First-principles data

In the lab, WMoS4 (alloy, P63/mmc) shows a smallest direct gap of 1.92 eV (80 K, reflectance). At the PBE0@PBE level, hexagonal WMoS4 [P-6m2] shows a computed smallest valence-to-conduction band gap at the same k-point of 2.781 eV.

At the PBE0@PBE level, trigonal In3Ga3P5As [P3m1] (+1.5% shear strain between [1-100] and [0001]) shows a computed smallest valence-to-conduction band gap at the same k-point of 1.409 eV.